At the revPBE level, Mo1 S1 Se1 [P-3m1] shows a calculated band gap of 0.6 eV. Experimentally, Mo1 S1 Se1 (P3m1) has an optical gap of 1.68 eV (film, 1 layer, photoluminescence).